Computed values

r2SCAN+rVV10 run on Cd4TeSe3 (P-43m) finished: lattice thermal conductivity along the a axis at 300 K from the Boltzmann transport equation with r2SCAN = 3.86 W/(m K), κ_lat,b (300 K, BTE, r2SCAN) = 3.86 W/(m K), lattice contribution to the c-axis thermal conductivity at 300 K from Boltzmann transport theory at the r2SCAN level = 3.86 W/(m K), phonon MFP at 50% of cumulative κL at 300 K from the Boltzmann transport equation with r2SCAN = 80.4 nm, r2SCAN-BTE orientationally averaged lattice thermal conductivity at 300 K in the isotopically pure limit = 3.90 W/(m K), r2SCAN BTE 4ph share of heat-carrying phonon scattering at T = 300 K = 32.0 %
r2SCAN meta-GGA run on BaCoTeO6 (P312) (remark: without scattering by spins) finished: lattice thermal conductivity along the a axis at 300 K from the Boltzmann transport equation with r2SCAN = 2.99 W/(m K), κ_lat,b (300 K, BTE, r2SCAN) = 2.99 W/(m K), lattice contribution to the c-axis thermal conductivity at 300 K from Boltzmann transport theory at the r2SCAN level = 2.14 W/(m K), r2SCAN-BTE orientationally averaged lattice thermal conductivity at 300 K in the isotopically pure limit = 2.72 W/(m K), maximum directional lattice thermal conductivity at 300 K from the Boltzmann transport equation with r2SCAN = 2.99 W/(m K)
r2SCAN meta-GGA run on Ca3MgTe4 (Cmmm) finished: lattice thermal conductivity along the a axis at 300 K from the Boltzmann transport equation with r2SCAN = 3.73 W/(m K), κ_lat,b (300 K, BTE, r2SCAN) = 3.50 W/(m K), lattice contribution to the c-axis thermal conductivity at 300 K from Boltzmann transport theory at the r2SCAN level = 3.96 W/(m K), phonon MFP at 50% of cumulative κL at 300 K from the Boltzmann transport equation with r2SCAN = 46.0 nm, r2SCAN-BTE orientationally averaged lattice thermal conductivity at 300 K in the isotopically pure limit = 3.78 W/(m K), r2SCAN BTE 4ph share of heat-carrying phonon scattering at T = 300 K = 17.8 %
r2SCAN+rVV10 run on Cu2AlS3 (Cc) (remark: without scattering by electrons; metallic, and in good metals electrons carry most of the heat; the lattice part leaves out scattering by electrons, so may be too high) finished: lattice thermal conductivity along the a axis at 300 K from the Boltzmann transport equation with r2SCAN = 11.62 W/(m K), κ_lat,b (300 K, BTE, r2SCAN) = 10.34 W/(m K), lattice contribution to the c-axis thermal conductivity at 300 K from Boltzmann transport theory at the r2SCAN level = 11.98 W/(m K), r2SCAN-BTE orientationally averaged lattice thermal conductivity at 300 K in the isotopically pure limit = 11.30 W/(m K), maximum directional lattice thermal conductivity at 300 K from the Boltzmann transport equation with r2SCAN = 12.15 W/(m K)
r2SCAN meta-GGA run on AgPtO2 (P2/m) finished: lattice thermal conductivity along the a axis at 300 K from the Boltzmann transport equation with r2SCAN = 3.57 W/(m K), κ_lat,b (300 K, BTE, r2SCAN) = 18.54 W/(m K), lattice contribution to the c-axis thermal conductivity at 300 K from Boltzmann transport theory at the r2SCAN level = 6.79 W/(m K), phonon MFP at 50% of cumulative κL at 300 K from the Boltzmann transport equation with r2SCAN = 18.5 nm, r2SCAN-BTE orientationally averaged lattice thermal conductivity at 300 K in the isotopically pure limit = 9.53 W/(m K), r2SCAN BTE 4ph share of heat-carrying phonon scattering at T = 300 K = 20.9 %
r2SCAN meta-GGA run on AgCu2AsTe4 (I-42m) (remark: without scattering by electrons) finished: lattice thermal conductivity along the a axis at 300 K from the Boltzmann transport equation with r2SCAN = 2.94 W/(m K), κ_lat,b (300 K, BTE, r2SCAN) = 2.94 W/(m K), lattice contribution to the c-axis thermal conductivity at 300 K from Boltzmann transport theory at the r2SCAN level = 2.14 W/(m K), r2SCAN-BTE orientationally averaged lattice thermal conductivity at 300 K in the isotopically pure limit = 2.69 W/(m K), maximum directional lattice thermal conductivity at 300 K from the Boltzmann transport equation with r2SCAN = 2.94 W/(m K)
r2SCAN meta-GGA run on hexagonal yttrium indium oxide (P6_3cm) finished: lattice thermal conductivity along the a axis at 300 K from the Boltzmann transport equation with r2SCAN = 12.12 W/(m K), κ_lat,b (300 K, BTE, r2SCAN) = 12.12 W/(m K), lattice contribution to the c-axis thermal conductivity at 300 K from Boltzmann transport theory at the r2SCAN level = 13.32 W/(m K), phonon MFP at 50% of cumulative κL at 300 K from the Boltzmann transport equation with r2SCAN = 104.9 nm, r2SCAN-BTE orientationally averaged lattice thermal conductivity at 300 K in the isotopically pure limit = 12.63 W/(m K), r2SCAN BTE 4ph share of heat-carrying phonon scattering at T = 300 K = 3.0 %
r2SCAN+rVV10 run on ZnGa4As4S (R3m) finished: lattice thermal conductivity along the a axis at 300 K from the Boltzmann transport equation with r2SCAN = 24.66 W/(m K), κ_lat,b (300 K, BTE, r2SCAN) = 24.66 W/(m K), lattice contribution to the c-axis thermal conductivity at 300 K from Boltzmann transport theory at the r2SCAN level = 19.58 W/(m K), phonon MFP at 50% of cumulative κL at 300 K from the Boltzmann transport equation with r2SCAN = 241.6 nm, r2SCAN-BTE orientationally averaged lattice thermal conductivity at 300 K in the isotopically pure limit = 23.43 W/(m K), r2SCAN BTE 4ph share of heat-carrying phonon scattering at T = 300 K = 10.1 %
r2SCAN+rVV10 run on Ga2GeTe (I-42d) finished: lattice thermal conductivity along the a axis at 300 K from the Boltzmann transport equation with r2SCAN = 11.06 W/(m K), κ_lat,b (300 K, BTE, r2SCAN) = 11.06 W/(m K), lattice contribution to the c-axis thermal conductivity at 300 K from Boltzmann transport theory at the r2SCAN level = 9.57 W/(m K), phonon MFP at 50% of cumulative κL at 300 K from the Boltzmann transport equation with r2SCAN = 91.4 nm, r2SCAN-BTE orientationally averaged lattice thermal conductivity at 300 K in the isotopically pure limit = 10.89 W/(m K), r2SCAN BTE 4ph share of heat-carrying phonon scattering at T = 300 K = 10.9 %
r2SCAN meta-GGA run on Na2Zn3F8 (C2/m) finished: lattice thermal conductivity along the a axis at 300 K from the Boltzmann transport equation with r2SCAN = 2.02 W/(m K), κ_lat,b (300 K, BTE, r2SCAN) = 2.60 W/(m K), lattice contribution to the c-axis thermal conductivity at 300 K from Boltzmann transport theory at the r2SCAN level = 3.07 W/(m K), phonon MFP at 50% of cumulative κL at 300 K from the Boltzmann transport equation with r2SCAN = 15.4 nm, r2SCAN-BTE orientationally averaged lattice thermal conductivity at 300 K in the isotopically pure limit = 2.50 W/(m K), r2SCAN BTE 4ph share of heat-carrying phonon scattering at T = 300 K = 11.0 %
r2SCAN+rVV10 run on MgZnSn2As4 (I-4) finished: lattice thermal conductivity along the a axis at 300 K from the Boltzmann transport equation with r2SCAN = 12.22 W/(m K), κ_lat,b (300 K, BTE, r2SCAN) = 12.22 W/(m K), lattice contribution to the c-axis thermal conductivity at 300 K from Boltzmann transport theory at the r2SCAN level = 12.48 W/(m K), phonon MFP at 50% of cumulative κL at 300 K from the Boltzmann transport equation with r2SCAN = 204.9 nm, r2SCAN-BTE orientationally averaged lattice thermal conductivity at 300 K in the isotopically pure limit = 12.61 W/(m K), r2SCAN BTE 4ph share of heat-carrying phonon scattering at T = 300 K = 11.5 %
r2SCAN+rVV10 run on tungsten diselenide (R3m) finished: lattice thermal conductivity along the a axis at 300 K from the Boltzmann transport equation with r2SCAN = 55.95 W/(m K), κ_lat,b (300 K, BTE, r2SCAN) = 55.95 W/(m K), lattice contribution to the c-axis thermal conductivity at 300 K from Boltzmann transport theory at the r2SCAN level = 2.24 W/(m K), phonon MFP at 50% of cumulative κL at 300 K from the Boltzmann transport equation with r2SCAN = 135.4 nm, r2SCAN-BTE orientationally averaged lattice thermal conductivity at 300 K in the isotopically pure limit = 40.90 W/(m K), r2SCAN BTE 4ph share of heat-carrying phonon scattering at T = 300 K = 2.3 %; vs experiment: WSe2 (P63/mmc): thermal conductivity 2.45 W/(m K) (along c, 295 K, time-domain thermoreflectance); WSe2 (phase not stated): thermal conductivity 40 W/(m K) (in the basal plane, 298 K, two-dimensional sample)